DFT results

Sc2MnCo3 in P-3m1, on the lattice of Sc2MnRh3 / rVV10+SOC / density of states N(E) averaged over approximately EF ± 0.2 eV: 0.630 states/eV per atom / max. atomic spin moment ms: 3.198 μB / largest absolute orbital contribution to an atom's magnetic moment: 0.045 μB
silver tetracyanoborate in #215, (001)-plane biaxial strain: -0.8% / PBEsol / median optical excitation energy: 7.559 eV / elastic strain energy: 0.129 meV atom⁻¹ / avg. in-plane stress (+ = tension): -0.107 GPa
VTi5ZrN7 in #160 / r2SCAN / theoretical energy band gap: 0.0 eV
Hg2Zn3S2Se3 in Imm2 / PBEsol / mass per unit volume: 6.373 g cm⁻³ / mean nearest-neighbor separation: 2.452 Å / unit cell dimension a: 4.009 Å / b: 4.030 Å / unit-cell parameter c: 28.97 Å / average Hg-site bond length (4 nearest neighbors): 2.606 Å
gamma titanium aluminide / r2SCAN / unit cell dimension a: 2.812 Å / unit-cell parameter c: 4.062 Å / mass per unit volume: 3.870 g cm⁻³ / mean nearest-neighbor separation: 2.812 Å / shortest bond length from Al to its first coordination sphere: 2.812 Å / longest Al–neighbour distance in the first coordination sphere: 2.842 Å [observed: TiAl (tetragonal P4/mmm): a = 2.831, c = 4.067 Å (phase in multiphase Ta-doped Ti-Al alloy, XRD Rietveld refinement); TiAl (γ, P4/mmm): density = 3.83 g/cm³]
NaAg3HfTe4 in #215 / PBEsol / Hill-averaged shear modulus GH: 5.60 GPa / Hill-averaged Young's modulus: 15.87 GPa / elastic stiffness c11: 46.85 GPa / elastic stiffness c12: 25.04 GPa / elastic stiffness c44: 3.46 GPa
Al3N2As in #119, (001)-plane biaxial strain: -0.75% / PBEsol / mean atomic volume: 14 Å^3/atom
PdCrSe4 in P2/m, spins alternating (010) planes / mBEEF / theoretical energy band gap: 0.0 eV
Pt3AgSi6 in #166 / MACE-MPA-0 (machine-learned potential) (remark: without LO-TO splitting) / highest-frequency Γ mode without LO–TO splitting: 296 cm^-1
carbon ditelluride in #60, under 1 GPa / evGW0@r²SCAN / theoretical lowest direct band-gap energy E_dir: 1.665 eV
C10H12O8 in #2, under 1.5 GPa / HSE06+D3(BJ) / mean atomic volume: 9 Å^3/atom [observed: C10H12O8 (P-1) at ambient pressure: volume = 9.75 Å³/atom (110 K, diffraction)]
HfO3 in #63, (010)-plane biaxial strain: -0.5% / MS0 / electron effective mass: 0.91 m0
CdTiSi2O7 in #5 / r2SCAN (remark: doubtful) / electron effective mass: 2.30 m0
MoNbSe2Te2 in #156 / r²SCAN+rVV10 / formation energy from the elements: -0.5 eV per atom
Cu2TiN2 in #164 / HSE06 / theoretical energy band gap: 0.0 eV
La2AlO2 in #139 / HSE06 / minimum optical phonon frequency ω_min at the Γ point (imaginary modes negative): 110.8 cm^-1